Task: estimate the DFT (LDA) result for tin monosulfide (Pnma).
Answer: bulk elastic modulus 43 GPa
Experiment gives it a bulk modulus of 36.6 GPa (synchrotron powder XRD under pressure).

Task: estimate the r2SCAN+SOC result for copper(I) vanadate (I-42m).
Answer: harmonic mean of the directional hole effective masses 1.860 mₑ